Relaxed structures from a DFT study of Si on Se's site in Bi2Se3 (R-3m)

They can include metastable forms and reference structures, such as a clean host or a free molecule. Learned potentials proposed many of the starting structures, and made any amorphous part.

A periodic cell (Bi20Se29Si, charge +2), relaxed in r2SCAN+rVV10 with forces of up to 0.11 eV/Å left:
50
Lattice="-10.3616 3.5894 0 -4.1447 -4.7858 -9.76 -6.217 -5.9823 9.76" pbc="T T T"
Bi -8.495 -2.363 -7.908
Bi -12.569 -2.486 -7.699
Se -10.416 -3.599 -6.291
Se -14.607 -3.688 -6.245
Se -6.213 -3.596 -6.194
Se -12.982 -0.33 -5.745
Si -4.607 -4.191 -4.562
Se -8.261 -4.796 -3.551
Se -6.299 -1.062 -3.562
Se -16.575 -4.88 -3.549
Se -12.376 -4.829 -3.429
Se -10.326 -1.239 -3.447
Bi -5.947 -5.876 -2.601
Bi -4.18 -2.359 -2.345
Bi -10.284 -6.075 -1.9
Bi -18.706 -5.964 -1.914
Bi -14.506 -5.987 -1.937
Bi -12.228 -2.451 -1.894
Bi -8.178 -2.371 -1.892
Bi -10.375 1.244 -1.907
Se -6.199 -3.594 -0.063
Se -10.445 -3.55 -0.12
Se -10.357 -10.76 -0.007
Se -8.287 -7.2 0.046
Se -12.457 0.031 -0.023
Se -8.322 0.026 0.001
Se -4.161 0.024 -0.001
Se -16.591 -7.181 0.114
Se -12.365 -7.186 0.069
Se -14.606 -3.638 0.099
Bi -6.228 -1.251 1.83
Bi -10.332 -8.281 1.896
Bi -8.191 -4.769 1.913
Bi -16.445 -4.646 1.857
Bi -10.407 -1.233 1.937
Bi -2.112 -1.249 1.863
Bi -14.468 -1.128 1.883
Bi -12.453 -4.795 1.977
Se -14.544 -5.944 3.474
Se -10.316 -5.941 3.471
Se -6.183 -5.895 3.471
Se -12.47 -2.376 3.488
Se -8.283 -2.385 3.459
Se -4.153 -2.37 3.456
Se -8.238 -7.075 6.204
Se -14.523 -3.569 6.298
Se -10.373 -3.574 6.293
Se -6.209 -3.625 6.277
Bi -8.314 -4.79 7.876
Bi -12.452 -4.725 7.866

A periodic cell (Bi20Se29Si, charge +2), relaxed in r2SCAN+rVV10 with forces of up to 0.11 eV/Å left:
50
Lattice="-10.3616 3.5894 0 -4.1447 -4.7858 -9.76 -6.217 -5.9823 9.76" pbc="T T T"
Se -14.485 -1.218 -9.731
Bi -8.452 -2.413 -7.922
Bi -12.541 -2.505 -7.678
Se -10.381 -3.63 -6.257
Se -14.59 -3.668 -6.19
Se -6.104 -3.618 -6.135
Se -12.858 -0.299 -5.795
Si -4.443 -4.408 -4.529
Se -6.285 -1.113 -3.561
Se -16.575 -4.899 -3.461
Se -8.265 -4.837 -3.498
Se -12.411 -4.838 -3.412
Se -10.352 -1.276 -3.416
Bi -4.139 -2.437 -2.456
Bi -6.178 -6.019 -2.133
Bi -10.32 -6.08 -1.91
Bi -18.701 -6.034 -1.922
Bi -14.509 -6.035 -1.894
Bi -8.19 -2.407 -1.874
Bi -10.364 1.197 -1.874
Bi -12.253 -2.487 -1.847
Se -8.117 -7.131 -0.108
Se -10.44 -3.565 -0.089
Se -6.195 -3.624 -0.029
Se -12.433 0.001 0.026
Se -8.298 -0.011 0.005
Se -4.141 0.015 0.037
Se -16.573 -7.219 0.148
Se -12.342 -7.213 0.121
Se -14.595 -3.67 0.145
Bi -8.153 -4.767 1.911
Bi -16.434 -4.692 1.93
Bi -2.087 -1.274 1.891
Bi -14.441 -1.15 1.93
Bi -6.211 -1.241 1.899
Bi -10.344 -8.355 1.992
Bi -12.414 -4.829 2.035
Bi -10.395 -1.232 1.967
Se -14.521 -5.968 3.502
Se -10.301 -5.987 3.502
Se -6.173 -5.914 3.494
Se -12.438 -2.379 3.532
Se -8.256 -2.41 3.484
Se -4.131 -2.381 3.497
Se -8.201 -7.085 6.211
Se -6.205 -3.654 6.297
Se -14.516 -3.634 6.308
Se -10.356 -3.605 6.319
Bi -12.435 -4.794 7.883
Bi -8.305 -4.821 7.904

A periodic cell (Bi20Se29Si, charge +1, atomic moments summing to 0.6 μB), relaxed in r2SCAN+rVV10 with forces of up to 0.20 eV/Å left:
50
Lattice="-10.3616 3.5894 0 -4.1447 -4.7858 -9.76 -6.217 -5.9823 9.76" pbc="T T T"
Se -14.468 -1.216 -9.747
Bi -8.321 -2.442 -7.881
Bi -12.449 -2.458 -7.76
Se -10.333 -3.627 -6.269
Se -6.226 -3.584 -6.251
Se -14.521 -3.494 -6.17
Se -12.691 -0.16 -5.922
Si -14.131 -1.162 -4.317
Se -12.431 -4.889 -3.549
Se -16.584 -4.844 -3.453
Se -10.246 -1.231 -3.532
Se -6.241 -1.206 -3.527
Se -8.289 -4.809 -3.447
Bi -12.464 -2.355 -2.39
Bi -4.125 -2.532 -2.318
Bi -18.681 -6.053 -1.944
Bi -6.333 -6.056 -1.878
Bi -14.538 -6.036 -1.896
Bi -10.404 -5.978 -1.915
Bi -8.247 -2.423 -1.857
Bi -10.367 1.186 -1.883
Se -8.157 -7.134 -0.108
Se -16.576 -7.203 0.022
Se -10.329 -3.554 0.043
Se -6.155 -3.618 -0.033
Se -12.407 -0.008 0.014
Se -8.276 0.032 0.034
Se -4.129 -0.031 -0.002
Se -12.375 -7.186 0.064
Se -14.562 -3.663 0.121
Bi -16.387 -4.701 1.927
Bi -8.248 -4.734 1.883
Bi -2.088 -1.255 1.858
Bi -14.448 -1.167 1.946
Bi -10.379 -1.22 1.914
Bi -6.195 -1.236 1.915
Bi -10.435 -8.419 2.042
Bi -12.351 -4.796 1.974
Se -14.45 -5.978 3.472
Se -10.301 -5.992 3.499
Se -6.141 -5.951 3.478
Se -12.39 -2.375 3.512
Se -8.262 -2.4 3.473
Se -4.116 -2.372 3.502
Se -8.232 -7.136 6.244
Se -14.502 -3.644 6.285
Se -10.348 -3.606 6.296
Se -6.224 -3.593 6.305
Bi -12.412 -4.813 7.855
Bi -8.298 -4.801 7.875

A periodic cell (Bi20Se29Si, charge +1, atomic moments summing to 0.6 μB), relaxed in r2SCAN+rVV10:
50
Lattice="-10.3616 3.5894 0 -4.1447 -4.7858 -9.76 -6.217 -5.9823 9.76" pbc="T T T"
Se -14.497 -1.195 -9.707
Bi -8.362 -2.386 -7.819
Bi -12.468 -2.432 -7.721
Se -10.374 -3.596 -6.227
Se -6.325 -3.559 -6.232
Se -14.549 -3.515 -6.109
Se -12.951 -0.241 -5.7
Si -14.351 -1.672 -4.393
Se -12.429 -4.935 -3.501
Se -8.347 -4.742 -3.461
Se -10.269 -1.192 -3.512
Se -16.594 -4.83 -3.446
Se -6.229 -1.219 -3.436
Bi -12.512 -2.357 -2.413
Bi -6.225 -5.904 -2.126
Bi -4.148 -2.464 -1.987
Bi -18.674 -5.987 -1.869
Bi -14.533 -6.024 -1.873
Bi -10.379 -6.017 -1.859
Bi -10.391 1.216 -1.859
Bi -8.285 -2.373 -1.841
Se -8.136 -7.101 -0.103
Se -6.193 -3.597 0.015
Se -4.152 -0.102 -0.005
Se -16.635 -7.198 0.051
Se -12.405 -7.184 0.085
Se -14.544 -3.626 0.103
Se -10.353 -3.552 0.091
Se -12.435 0.007 0.051
Se -8.31 0.061 0.115
Bi -16.445 -4.66 1.82
Bi -8.285 -4.801 1.914
Bi -10.38 -1.327 1.926
Bi -2.142 -1.233 1.871
Bi -12.39 -4.823 1.984
Bi -14.477 -1.165 1.98
Bi -6.24 -1.237 1.958
Bi -10.445 -8.449 2.134
Se -14.518 -5.969 3.474
Se -6.176 -5.975 3.493
Se -12.422 -2.406 3.53
Se -8.297 -2.431 3.506
Se -4.144 -2.367 3.531
Se -10.337 -5.996 3.55
Se -8.283 -7.15 6.332
Se -14.526 -3.602 6.319
Se -10.379 -3.604 6.327
Se -6.233 -3.587 6.331
Bi -12.467 -4.781 7.858
Bi -8.303 -4.784 7.898

A periodic cell (Bi20Se29Si, charge +1, atomic moments summing to 0.6 μB), relaxed in r2SCAN+rVV10 with forces of up to 0.11 eV/Å left:
50
Lattice="-10.3616 3.5894 0 -4.1447 -4.7858 -9.76 -6.217 -5.9823 9.76" pbc="T T T"
Bi -8.488 -2.353 -7.899
Bi -12.555 -2.501 -7.702
Se -14.602 -3.691 -6.256
Se -10.414 -3.61 -6.284
Se -6.197 -3.593 -6.221
Se -12.968 -0.318 -5.766
Si -4.581 -4.201 -4.57
Se -16.544 -4.875 -3.534
Se -8.252 -4.785 -3.52
Se -10.38 -1.229 -3.466
Se -6.317 -1.094 -3.526
Se -12.411 -4.811 -3.433
Bi -5.829 -5.856 -2.635
Bi -4.179 -2.398 -2.332
Bi -12.44 -2.344 -2.026
Bi -14.499 -5.998 -1.927
Bi -10.29 -5.999 -1.88
Bi -18.7 -5.945 -1.909
Bi -8.258 -2.405 -1.875
Bi -10.379 1.225 -1.917
Se -6.183 -3.597 -0.072
Se -20.71 -7.168 -0.012
Se -8.269 -7.202 0.032
Se -10.406 -3.583 -0.045
Se -12.44 0.029 -0.01
Se -8.312 0.028 0.012
Se -4.148 0.029 0.002
Se -16.592 -7.19 0.115
Se -12.364 -7.196 0.078
Se -14.605 -3.663 0.134
Bi -8.263 -4.741 1.849
Bi -6.222 -1.256 1.823
Bi -10.323 -8.283 1.886
Bi -16.465 -4.629 1.898
Bi -10.409 -1.258 1.908
Bi -2.107 -1.252 1.86
Bi -14.485 -1.142 1.898
Bi -12.431 -4.794 1.966
Se -14.532 -5.951 3.479
Se -10.301 -5.955 3.479
Se -6.18 -5.886 3.464
Se -12.452 -2.385 3.49
Se -8.269 -2.388 3.45
Se -4.145 -2.367 3.463
Se -8.234 -7.087 6.214
Se -14.516 -3.572 6.307
Se -10.369 -3.581 6.298
Se -6.203 -3.597 6.296
Bi -8.304 -4.789 7.876
Bi -12.455 -4.748 7.875

A periodic cell (Bi20Se29Si, charge +2), relaxed in r2SCAN+rVV10 with forces of up to 0.11 eV/Å left:
50
Lattice="-10.3616 3.5894 0 -4.1447 -4.7858 -9.76 -6.217 -5.9823 9.76" pbc="T T T"
Bi -12.468 -2.406 -7.817
Bi -8.411 -2.368 -7.848
Se -6.173 -3.581 -6.445
Se -10.32 -3.606 -6.281
Se -14.488 -3.596 -6.232
Se -12.418 -0.026 -6.235
Si -5.965 -3.615 -4.099
Se -16.522 -4.792 -3.463
Se -12.44 -4.815 -3.48
Se -7.972 -4.708 -3.451
Se -10.406 -1.27 -3.411
Se -6.231 -1.277 -3.437
Bi -14.499 -6.04 -1.985
Bi -18.668 -5.934 -1.972
Bi -10.356 1.166 -1.955
Bi -10.442 -6.011 -1.892
Bi -12.643 -2.441 -1.941
Bi -5.819 -6.051 -1.833
Bi -4.107 -2.406 -1.81
Bi -8.399 -2.372 -1.747
Se -12.282 -7.179 -0.092
Se -4.106 -0.099 -0.102
Se -16.563 -7.224 -0.011
Se -8.179 -7.178 0.022
Se -10.347 -3.627 0.032
Se -6.13 -3.646 0.039
Se -12.404 -0.039 0.026
Se -8.253 -0.017 0.03
Se -10.327 3.572 0.006
Se -14.434 -3.71 0.076
Bi -10.143 -8.322 1.781
Bi -8.262 -4.763 1.944
Bi -2.031 -1.366 1.875
Bi -6.171 -1.259 1.942
Bi -12.351 -4.851 2.042
Bi -16.554 -4.776 2.035
Bi -14.475 -1.26 2.013
Bi -10.319 -1.25 2.009
Se -14.469 -6.062 3.529
Se -10.261 -6.021 3.511
Se -8.222 -2.38 3.535
Se -4.091 -2.438 3.508
Se -6.181 -6.011 3.553
Se -12.364 -2.45 3.551
Se -6.205 -3.58 6.249
Se -8.291 -7.252 6.284
Se -10.368 -3.656 6.266
Se -14.5 -3.578 6.277
Bi -8.271 -4.837 7.782
Bi -12.477 -4.675 7.892

A periodic cell (Bi20Se29Si, charge +2), relaxed in r2SCAN+rVV10 with forces of up to 0.10 eV/Å left:
50
Lattice="-10.3616 3.5894 0 -4.1447 -4.7858 -9.76 -6.217 -5.9823 9.76" pbc="T T T"
Se -14.489 -1.199 -9.738
Bi -8.435 -2.409 -7.938
Bi -12.506 -2.488 -7.753
Se -10.37 -3.608 -6.271
Se -14.551 -3.614 -6.197
Se -6.016 -3.639 -6.088
Se -12.683 -0.173 -5.97
Si -4.198 -4.431 -4.625
Se -6.287 -1.113 -3.573
Se -8.267 -4.838 -3.464
Se -16.59 -4.851 -3.437
Se -12.431 -4.81 -3.437
Se -10.393 -1.257 -3.429
Bi -4.123 -2.45 -2.515
Bi -18.715 -6.04 -1.958
Bi -14.52 -6.014 -1.899
Bi -10.373 -6.035 -1.927
Bi -6.28 -6.048 -1.923
Bi -12.303 -2.457 -1.859
Bi -8.213 -2.403 -1.893
Bi -10.372 1.203 -1.884
Se -8.145 -7.125 -0.09
Se -10.462 -3.542 -0.096
Se -6.227 -3.599 -0.024
Se -12.436 0.02 0.019
Se -8.298 0.009 -0.016
Se -4.141 0.03 0.029
Se -16.548 -7.201 0.148
Se -12.372 -7.176 0.102
Se -14.604 -3.655 0.16
Bi -8.172 -4.718 1.94
Bi -2.066 -1.253 1.91
Bi -10.4 -1.188 1.943
Bi -6.211 -1.214 1.909
Bi -14.443 -1.127 1.931
Bi -10.369 -8.34 1.981
Bi -12.425 -4.801 2.042
Bi -16.448 -4.689 1.991
Se -14.515 -5.96 3.514
Se -10.317 -5.973 3.503
Se -6.175 -5.881 3.5
Se -8.264 -2.373 3.49
Se -4.13 -2.351 3.499
Se -12.435 -2.335 3.528
Se -8.204 -7.061 6.201
Se -14.52 -3.628 6.289
Se -10.363 -3.582 6.306
Se -6.216 -3.629 6.29
Bi -12.43 -4.795 7.868
Bi -8.32 -4.796 7.896

A periodic cell (Bi20Se29Si, charge -1, atomic moments summing to 0.6 μB), relaxed in r2SCAN+rVV10 with forces of up to 0.21 eV/Å left:
50
Lattice="-10.3616 3.5894 0 -4.1447 -4.7858 -9.76 -6.217 -5.9823 9.76" pbc="T T T"
Se -14.49 -1.196 -9.742
Bi -8.32 -2.394 -7.85
Bi -12.481 -2.419 -7.694
Se -14.546 -3.654 -6.253
Se -10.366 -3.6 -6.263
Se -6.278 -3.559 -6.28
Se -12.848 -0.226 -5.842
Si -14.319 -1.1 -3.903
Se -16.567 -4.834 -3.499
Se -12.435 -4.838 -3.491
Se -8.306 -4.761 -3.542
Se -10.307 -1.197 -3.5
Se -6.236 -1.175 -3.518
Bi -6.069 -5.883 -2.285
Bi -4.095 -2.455 -2.179
Bi -12.516 -2.305 -2.187
Bi -18.639 -5.954 -1.873
Bi -14.501 -5.989 -1.886
Bi -10.323 -5.967 -1.898
Bi -8.26 -2.39 -1.895
Bi -10.352 1.215 -1.903
Se -16.61 -7.174 0.016
Se -12.4 -7.18 0.042
Se -8.259 -7.182 -0.01
Se -10.296 -3.606 0.012
Se -6.182 -3.595 -0.029
Se -12.41 0.022 -0.001
Se -8.277 0.028 0.02
Se -4.124 0.044 0.046
Se -14.595 -3.64 0.091
Bi -8.278 -4.773 1.839
Bi -12.428 -4.776 1.914
Bi -16.56 -4.726 1.939
Bi -14.491 -1.186 1.898
Bi -10.37 -1.237 1.897
Bi -6.197 -1.227 1.876
Bi -2.093 -1.21 1.888
Bi -10.355 -8.379 2.031
Se -8.264 -2.4 3.45
Se -10.334 -5.956 3.491
Se -14.488 -5.924 3.47
Se -6.158 -5.95 3.467
Se -12.42 -2.38 3.478
Se -4.138 -2.383 3.477
Se -8.213 -7.12 6.241
Se -14.482 -3.59 6.311
Se -10.344 -3.586 6.303
Se -6.21 -3.588 6.306
Bi -12.421 -4.781 7.859
Bi -8.27 -4.773 7.871

A periodic cell (Bi20Se29Si, charge +1, atomic moments summing to 0.6 μB), relaxed in r2SCAN+rVV10:
50
Lattice="-10.3616 3.5894 0 -4.1447 -4.7858 -9.76 -6.217 -5.9823 9.76" pbc="T T T"
Se -14.484 -1.183 -9.728
Bi -8.338 -2.397 -7.869
Bi -12.46 -2.416 -7.742
Se -10.349 -3.59 -6.258
Se -6.28 -3.538 -6.253
Se -14.54 -3.418 -6.093
Se -12.795 -0.159 -5.835
Si -14.255 -1.419 -4.415
Se -12.435 -4.899 -3.547
Se -16.596 -4.815 -3.455
Se -8.324 -4.752 -3.452
Se -10.246 -1.188 -3.532
Se -6.226 -1.205 -3.48
Bi -12.498 -2.331 -2.449
Bi -4.143 -2.509 -2.154
Bi -6.306 -5.97 -1.965
Bi -18.678 -6.005 -1.921
Bi -14.535 -6.01 -1.894
Bi -10.407 -5.972 -1.904
Bi -8.27 -2.374 -1.85
Bi -10.381 1.217 -1.873
Se -8.14 -7.094 -0.121
Se -16.614 -7.184 0.022
Se -6.168 -3.592 -0.015
Se -4.141 -0.071 -0.022
Se -12.416 0.022 0.035
Se -12.396 -7.159 0.06
Se -14.55 -3.624 0.106
Se -10.33 -3.518 0.087
Se -8.293 0.069 0.074
Bi -16.41 -4.67 1.866
Bi -8.265 -4.742 1.901
Bi -10.38 -1.258 1.915
Bi -6.216 -1.214 1.936
Bi -2.121 -1.221 1.86
Bi -12.366 -4.796 1.971
Bi -14.458 -1.146 1.961
Bi -10.439 -8.416 2.087
Se -14.482 -5.969 3.46
Se -10.317 -5.973 3.52
Se -6.149 -5.954 3.481
Se -12.401 -2.375 3.515
Se -8.278 -2.395 3.488
Se -4.132 -2.348 3.517
Se -8.269 -7.135 6.294
Se -14.512 -3.611 6.298
Se -10.363 -3.591 6.307
Se -6.238 -3.565 6.316
Bi -12.437 -4.782 7.853
Bi -8.308 -4.779 7.888

A periodic cell (Bi38Se56Si, charge +3, atomic moments summing to 0.6 μB), relaxed in r2SCAN+rVV10:
95
Lattice="-4.1447 9.5717 -9.76 -14.5063 3.5894 0 -4.1447 11.9646 9.76" pbc="T T T"
Bi -12.478 11.942 -7.854
Bi -8.428 12.003 -7.931
Bi -16.599 11.993 -7.84
Se -6.162 10.765 -6.394
Se -4.147 7.179 -6.304
Se -14.526 10.726 -6.312
Se -10.386 10.776 -6.323
Se -16.556 14.339 -6.289
Se -8.308 14.34 -6.298
Se -12.464 14.353 -6.295
Si -6.033 10.657 -4.046
Se -10.371 5.972 -3.488
Se -16.61 9.588 -3.481
Se -12.46 9.56 -3.501
Se -8.139 9.68 -3.467
Se -6.208 12.965 -3.476
Se -14.514 13.146 -3.468
Se -12.455 16.747 -3.482
Se -8.302 16.771 -3.461
Se -6.208 6.02 -3.434
Se -10.359 13.169 -3.445
Se -16.597 16.728 -3.429
Bi -8.304 4.793 -1.977
Bi -14.556 8.361 -1.988
Bi -10.389 15.547 -1.951
Bi -8.316 19.175 -1.963
Bi -4.139 4.776 -1.931
Bi -10.499 8.337 -1.932
Bi -16.564 11.973 -1.933
Bi -12.454 11.971 -1.94
Bi -14.49 15.552 -1.917
Bi -6.224 15.705 -1.859
Bi -12.446 19.144 -1.936
Bi -16.565 19.151 -1.927
Bi -6.179 8.331 -1.771
Bi -18.558 15.541 -1.783
Bi -8.375 12.026 -1.72
Se -12.404 7.22 -0.076
Se -8.231 7.228 -0.07
Se -14.633 10.815 -0.104
Se -18.665 17.836 -0.069
Se -20.732 21.462 -0.07
Se -14.493 3.602 -0.004
Se -10.376 3.59 -0.023
Se -6.222 3.584 0.02
Se -2.056 3.581 -0.002
Se -4.135 7.164 0.024
Se -10.357 10.743 -0.029
Se -6.228 10.772 0.049
Se -16.573 14.339 0.021
Se -12.435 14.329 -0.005
Se -8.295 14.369 0.013
Se -14.52 17.933 -0.001
Se -10.365 17.944 0.024
Se -16.593 21.527 -0.003
Se -12.436 21.528 -0.005
Bi -14.414 6.036 1.82
Bi -10.398 20.176 1.832
Bi -10.331 5.967 1.903
Bi -16.601 9.547 1.937
Bi -12.458 9.606 1.941
Bi -14.532 13.144 1.94
Bi -10.388 13.168 1.94
Bi -16.58 16.725 1.946
Bi -12.477 16.711 1.907
Bi -18.652 20.318 1.946
Bi -14.524 20.325 1.895
Bi -6.226 5.988 1.962
Bi -8.291 9.591 1.964
Bi -4.15 9.554 1.972
Bi -6.233 13.137 1.982
Bi -8.304 16.722 1.987
Se -14.471 8.368 3.45
Se -10.415 8.365 3.436
Se -12.436 19.11 3.443
Se -6.227 8.374 3.499
Se -16.572 11.935 3.483
Se -12.45 11.96 3.481
Se -8.311 11.964 3.498
Se -18.65 15.543 3.494
Se -14.515 15.53 3.48
Se -10.381 15.537 3.483
Se -6.208 15.55 3.498
Se -16.581 19.135 3.463
Se -14.516 10.781 6.308
Se -10.37 10.761 6.279
Se -6.247 10.771 6.271
Se -16.59 14.343 6.262
Se -12.42 14.36 6.268
Se -8.298 14.355 6.287
Se -18.675 17.925 6.259
Bi -10.35 13.148 7.826
Bi -14.472 13.188 7.817
Bi -6.228 13.16 7.82
Bi -16.61 16.705 7.792

A periodic cell (Bi38Se56Si, charge -2), relaxed in r2SCAN+rVV10:
95
Lattice="-4.1447 9.5717 -9.76 -14.5063 3.5894 0 -4.1447 11.9646 9.76" pbc="T T T"
Bi -16.559 11.968 -7.801
Bi -12.452 11.966 -7.819
Bi -8.285 11.964 -7.817
Se -14.505 10.782 -6.265
Se -10.372 10.768 -6.274
Se -12.414 14.356 -6.282
Se -8.296 14.366 -6.298
Se -4.152 7.171 -6.245
Se -6.223 10.759 -6.246
Se -16.59 14.348 -6.249
Si -4.151 9.562 -3.853
Se -6.198 5.944 -3.533
Se -10.355 5.984 -3.482
Se -16.591 9.537 -3.537
Se -12.433 9.573 -3.48
Se -8.309 9.593 -3.531
Se -14.49 13.19 -3.544
Se -10.38 13.16 -3.478
Se -6.256 13.152 -3.539
Se -16.538 16.74 -3.548
Se -8.271 16.741 -3.481
Se -12.413 16.755 -3.492
Bi -6.057 8.464 -2.167
Bi -16.74 12.053 -2.178
Bi -18.654 15.361 -2.179
Bi -14.519 15.542 -1.961
Bi -12.422 4.799 -1.916
Bi -8.252 4.815 -1.924
Bi -4.137 4.795 -1.949
Bi -14.519 8.407 -1.926
Bi -10.322 8.385 -1.925
Bi -12.475 11.969 -1.937
Bi -8.281 11.957 -1.942
Bi -6.197 15.512 -1.934
Bi -10.357 15.553 -1.935
Bi -16.591 19.099 -1.945
Bi -12.424 19.141 -1.934
Bi -8.274 19.137 -1.921
Se -10.372 3.574 -0.004
Se -6.218 3.578 -0.017
Se -2.072 3.577 -0.003
Se -12.445 7.17 0.004
Se -8.325 7.155 0.021
Se -4.133 7.154 -0.005
Se -14.469 10.741 0.04
Se -10.367 10.763 -0.007
Se -6.224 10.769 -0.012
Se -8.287 14.348 -0.011
Se -16.55 14.367 -0.003
Se -12.426 14.361 -0.005
Se -14.496 17.948 -0.008
Se -10.359 17.95 0.002
Se -18.645 17.983 0.03
Se -20.725 21.53 0
Se -16.576 21.526 -0.007
Se -12.426 21.531 0.001
Se -8.294 21.527 0.003
Bi -10.328 6.014 1.927
Bi -6.211 5.995 1.873
Bi -16.587 9.583 1.883
Bi -12.462 9.581 1.919
Bi -8.284 9.555 1.885
Bi -4.152 9.561 1.865
Bi -14.531 13.147 1.878
Bi -10.367 13.138 1.936
Bi -6.211 13.126 1.873
Bi -16.598 16.721 1.876
Bi -12.445 16.734 1.93
Bi -8.279 16.744 1.944
Bi -18.655 20.283 1.902
Bi -14.525 20.331 1.934
Bi -10.358 20.335 1.946
Bi -14.484 5.982 1.957
Se -14.513 8.367 3.494
Se -10.33 8.373 3.486
Se -6.195 8.374 3.453
Se -16.59 11.966 3.456
Se -12.432 11.966 3.487
Se -8.277 11.95 3.465
Se -18.65 15.533 3.454
Se -14.517 15.543 3.464
Se -10.366 15.536 3.484
Se -6.222 15.53 3.478
Se -16.576 19.134 3.483
Se -12.444 19.134 3.489
Se -14.502 10.755 6.267
Se -10.363 10.752 6.274
Se -6.201 10.764 6.272
Se -8.284 14.338 6.273
Se -16.57 14.359 6.279
Se -12.43 14.358 6.284
Se -18.644 17.957 6.283
Bi -10.358 13.148 7.829
Bi -14.497 13.161 7.841
Bi -6.206 13.161 7.833

A periodic cell (Bi38Se56Si), relaxed in r2SCAN+rVV10:
95
Lattice="-4.1447 9.5717 -9.76 -14.5063 3.5894 0 -4.1447 11.9646 9.76" pbc="T T T"
Se -4.181 9.566 -9.717
Bi -12.504 11.982 -7.816
Bi -8.393 11.982 -7.834
Bi -16.689 11.865 -7.693
Bi -18.802 15.52 -7.683
Se -4.229 7.047 -6.253
Se -10.419 10.773 -6.261
Se -12.389 14.406 -6.291
Se -8.288 14.375 -6.281
Se -14.539 10.784 -6.232
Se -6.378 10.766 -6.248
Se -17.215 14.008 -5.705
Si -18.407 13.316 -3.789
Se -6.235 5.922 -3.565
Se -8.347 9.55 -3.579
Se -10.416 5.955 -3.473
Se -16.576 9.533 -3.528
Se -12.451 9.554 -3.48
Se -14.417 13.186 -3.537
Se -10.359 13.15 -3.488
Se -6.235 13.205 -3.529
Se -16.516 16.833 -3.537
Se -12.416 16.765 -3.499
Se -8.278 16.765 -3.476
Bi -6.058 8.47 -2.463
Bi -16.551 12.014 -2.146
Bi -18.59 15.566 -2.135
Bi -10.354 15.544 -1.955
Bi -12.477 4.777 -1.891
Bi -8.351 4.753 -1.915
Bi -4.153 4.813 -1.93
Bi -10.422 8.348 -1.919
Bi -14.516 8.37 -1.905
Bi -8.265 11.94 -1.925
Bi -12.417 11.964 -1.92
Bi -14.486 15.572 -1.932
Bi -6.211 15.55 -1.934
Bi -12.438 19.146 -1.939
Bi -16.581 19.177 -1.922
Bi -8.304 19.157 -1.903
Se -6.208 10.739 -0.067
Se -10.388 3.595 0.008
Se -6.255 3.611 -0.019
Se -2.064 3.557 0.048
Se -12.453 7.166 0.011
Se -4.147 7.184 -0.046
Se -14.454 10.732 0.044
Se -10.345 10.746 -0.012
Se -8.303 14.307 -0.043
Se -16.563 14.368 -0.04
Se -12.434 14.356 -0.02
Se -14.505 17.949 -0.005
Se -10.387 17.946 0.011
Se -18.656 18.022 0.044
Se -12.459 21.527 0.02
Se -16.596 21.558 0.031
Se -8.388 7.129 0.093
Se -20.75 21.588 0.078
Bi -6.201 13.113 1.849
Bi -6.148 6.015 1.91
Bi -10.211 6.097 1.888
Bi -16.605 9.611 1.864
Bi -12.477 9.559 1.921
Bi -8.241 9.626 1.921
Bi -4.136 9.578 1.851
Bi -10.39 13.114 1.938
Bi -14.533 13.152 1.891
Bi -16.6 16.726 1.891
Bi -12.473 16.72 1.935
Bi -8.319 16.651 1.934
Bi -18.679 20.287 1.943
Bi -10.435 20.295 1.898
Bi -14.568 20.334 1.951
Se -18.66 15.535 3.449
Se -14.546 8.385 3.502
Se -10.286 8.4 3.473
Se -6.171 8.4 3.462
Se -16.597 11.979 3.453
Se -12.455 11.957 3.485
Se -8.276 11.979 3.481
Se -14.538 15.536 3.477
Se -10.393 15.504 3.491
Se -6.248 15.497 3.482
Se -16.599 19.114 3.503
Se -12.475 19.115 3.487
Se -14.516 10.788 6.285
Se -10.371 10.785 6.274
Se -6.213 10.772 6.279
Se -16.598 14.355 6.294
Se -12.467 14.353 6.285
Se -8.3 14.355 6.294
Se -18.673 17.941 6.292
Bi -10.373 13.174 7.838
Bi -14.534 13.176 7.866
Bi -6.226 13.153 7.851
